{"formula": "altaite (PbTe)", "experimental value": "volume 33.36 Å³/atom (120 K, diffraction)", "xc": "PET-OMAD-S (machine-learned potential)", "atomic volume [Å^3/atom]": 33.4}
{"formula": "ordered In0.75Ga0.25N", "sg": "No. 186", "xc": "PBE", "atomic volume [Å^3/atom]": 14.9}
{"formula": "Co7Ni", "sg": "No. 25", "case": "-1.5% biaxial strain parallel to (001)", "xc": "PBEsol", "calculated band gap [eV]": 0.00}
{"formula": "ordered InSb0.5As0.5", "sg": "No. 115", "case": "ordered, space group P-4m2, 67% unlike pairs", "xc": "PET-OMAD-S+D3(BJ) (machine-learned potential)", "ΔE vs. Pmm2 order [meV per atom]": 1.129}